First-principles data

1. La₂RhIn₈ in P4/mmm: r2SCAN theoretical band gap 0.00 eV
2. PtRuNi₂Al₄ in Amm2: PBEsol theoretical band gap 0.00 eV
3. WMo₃Se₈ in P6̄m2, (0001) biaxial strain, ε = -1%: GW (G0W0@r2SCAN) theoretical band gap 1.34 eV
4. Zn₃PbTe₄ in Pm3̄m: HSE06 theoretical band gap 0.00 eV
5. PbSnO3 in C2/m, +1.5% biaxial strain in the (001) plane: rev-vdW-DF2 (remark: doubtful: the k-points may have missed a band edge, or a crossing of bands) theoretical band gap 1.86 eV [experiment: unstrained PbSnO3 (Fd-3m): band gap = 2.8 eV (powder, UV-vis diffuse reflectance)]
6. Sr₂Bi₂O₂Se₃ in C2/m: r2SCAN theoretical band gap 1.48 eV
7. MgSc2Ir in P4/mmm, -0.5% biaxial strain in the (110) plane: HSE12s theoretical band gap 0.00 eV
8. Mn₆O in P3̄1m: HSE06 theoretical band gap 0.00 eV
9. TiCoNi2Al4 in P4/mmm: HSE06 theoretical band gap 0.00 eV
10. WPtNi₂Al₄ in R3m: HSE06 theoretical band gap 0.00 eV
11. Zr2TiSe3Te3 in P3m1, at 1.5 GPa: HSE06+D3(BJ) theoretical band gap 0.00 eV
12. AlB2-type ZrB2 in P6/mmm, -1% uniaxial strain along [1-100]: HSEsol theoretical band gap 0.00 eV